r2SCAN meta-GGA predicts that L12 Ni3Sn (Pm-3m) has a Fermi velocity averaged over the Fermi surface of 1.520 10⁵ m/s.
DFT-LDA predicts that SrPtO3 (P6322) (remark: doubtful) has an electron band mass of 1.77 m0.
HSE06+D3(BJ) predicts that FeBr4 (I-42m) has a highest spin moment of any atom of 3.789 Bohr magnetons.
r2SCAN meta-GGA gives ScFe2AlO6 (P4/mmm) a DOS within ~0.2 eV of E_F of 0.359 states/eV per atom, a degree of spin polarisation around E_F of -29.64 % and a highest spin moment of any atom of 3.051 Bohr magnetons.
DFT (PBEsol) gives TaWZr2C4 (R-3m) an average volume per atom of 12 A^3/atom.
r2SCAN+D3(BJ) gives TiSOCl6 (P-1) (remark: doubtful) an electron band mass of 3.15 m0.
DFT (PBEsol) gives Cr8Ru (I4/mmm) (-3% biaxial strain in the (001) plane) a DOS within ~0.2 eV of E_F of 1.004 states/eV per atom, a ΔE vs. the undeformed cell of 39.58 meV per atom and an average in-plane stress (tensile positive) of -18.70 GPa.
r2SCAN meta-GGA predicts that Cu9AuSn2 (P4/mmm) has an E_form of 0.0 eV/atom.
PET-OMAD-S (machine-learned potential) predicts that Na2SnBrI3 (I4mm) (under an applied pressure of 3 GPa) has an average volume per atom of 36 A^3/atom.
HSE06 hybrid DFT predicts that Cd3Zn3Se5Te (P3m1) (biaxially strained by -0.8% in the (0001) plane) has a calculated minimum direct energy gap of 1.334 eV, a ΔE vs. the undeformed cell of 1.257 meV per atom and an average in-plane stress (tensile positive) of -0.774 GPa.
TPSS gives SnC (P3m1) (remark: doubtful: it includes the strain energy of another functional's geometry) an E_form of 1.1 eV/atom.
r2SCAN+D3(BJ) gives C5H5NO3S (P21/c) (under an applied pressure of 6 GPa) a maximum first-shell bond length around carbon of 1.380 angstrom and a relative volume variation of -15.85 %.
r2SCAN+SOC gives Ba2IrO4 (I4/mmm) an average volume per atom of 15 A^3/atom.
PET-OMAD-S (machine-learned potential) gives ZrTa3Pt2Ge4 (Cm) (+1% uniaxial deformation along [001]) an average volume per atom of 17 A^3/atom.
DFT (PBEsol) gives AlB2-type MnB2 (remark: not the ground state) a DOS within ~0.2 eV of E_F of 0.309 states/eV per atom, a Fermi velocity averaged over the Fermi surface of 5.024 10⁵ m/s, a degree of spin polarisation around E_F of -1.56 %, a VRH shear modulus G of 187.7 GPa, a Young's modulus E in the Hill approximation of 462.0 GPa and an elastic stiffness coefficient c11 of 648.0 GPa.
DFT (PBEsol) predicts that ordered Mg0.25Zn0.75Co (P4/mmm) (remark: doubtful: it relaxed to a cell whose proportions differ from the given one's by over 8%) has an E_form of 0.1 eV/atom.
PET-OMAD-S (machine-learned potential) predicts that GaAlPSb (P2/m) has a Debye temperature Θ_D from the average sound velocity of 268.0 K.
r2SCAN meta-GGA predicts that Ta2Nb2C5 (Cm) (+1.2% biaxial strain in the (001) plane) has a lattice parameter a of 10.10 angstrom, a b-axis lattice constant of 4.434 angstrom, a lattice parameter c of 7.066 angstrom, a ρ_calc of 9.095 g/cm³, a mean distance to the closest neighbouring atom of 2.154 angstrom and a smallest first-neighbour distance of carbon of 2.137 angstrom.
PBEsol+SOC predicts that CoNi (R-3m) has a magnetic moment of 1.1 Bohr magnetons per atom. In experiments on CoNi (alloy, Fm-3m), the saturation moment per atom is 1.235 μB (magnetic induction).
DFT (PBEsol) predicts that Sr2AuBiO6 (C2/m) has an orientationally averaged effective hole mass (harmonic average) of 2.939 m0, a VRH shear modulus G of 31.65 GPa, a Young's modulus E in the Hill approximation of 85.98 GPa, a VRH Poisson's ratio of 0.358 and a polycrystalline longitudinal sound velocity of 4.381 km/s.
WC predicts that AgFeO2 (P63/mmc) (magnetic configuration: parallel) has a highest spin moment of any atom of 0.969 Bohr magnetons.
DFT (PBEsol) predicts that Hf3Mn2Pd (P4/mmm) has an E_form of -0.4 eV/atom.
DD-PBE0 gives ZnO2 (Pa-3) (+3% uniaxial deformation along [110]) a calculated minimum direct energy gap of 5.018 eV and a median photon energy of the optical transitions of 12.47 eV.
r2SCAN+rVV10 predicts that CrNb4 (C2/m) has a DOS within ~0.2 eV of E_F of 1.129 states/eV per atom.
DFT (PBEsol) gives TlInF6 (R-3) a bulk modulus B of 17 GPa.
N12-SX gives TiNi2Pt (P4/mmm) a calculated band gap E_g of 0.0 eV.
r2SCAN meta-GGA gives YSc4GaN6 (P3m1) (lattice parameters set to YSc4InN6 values) a VRH shear modulus G of 90.74 GPa, a Young's modulus E in the Hill approximation of 230.6 GPa, an elastic stiffness coefficient c11 of 338.0 GPa, an elastic stiffness coefficient c12 of 105.2 GPa and an elastic stiffness coefficient c13 of 60.15 GPa.
PET-OMAD-S (machine-learned potential) predicts that Zr4B3C (Pm-3m) has a lowest zone-center optical phonon frequency (negative if imaginary) of 167.4 cm-1.
DFT-LDA gives Pt (R-3m) an average volume per atom of 15 A^3/atom. Measurements on Pt (Fm-3m) find a volume of 15.08 Å³/atom (diffraction).
rigid-ion Morse (force field) gives Mg2ZrTiO6 (R3) (+1% biaxial strain in the (11-20) plane) a ΔE vs. the undeformed cell of 2.318 meV per atom and an average in-plane stress (tensile positive) of 3.330 GPa.
HSE06 hybrid DFT gives NbPd2Al (P4/mmm) an E_form of -0.7 eV/atom.
r2SCAN meta-GGA predicts that Ba2SrO3 (C2/m) (C2/m-ordered) has an average volume per atom of 20 A^3/atom.